Ba2V3O8(OH) (P21/m): calculated and measured properties

Volume. Calculations give 13.68 Å³/atom with r2SCAN+U. Experiment gives 13.62 Å³/atom (293 K, diffraction).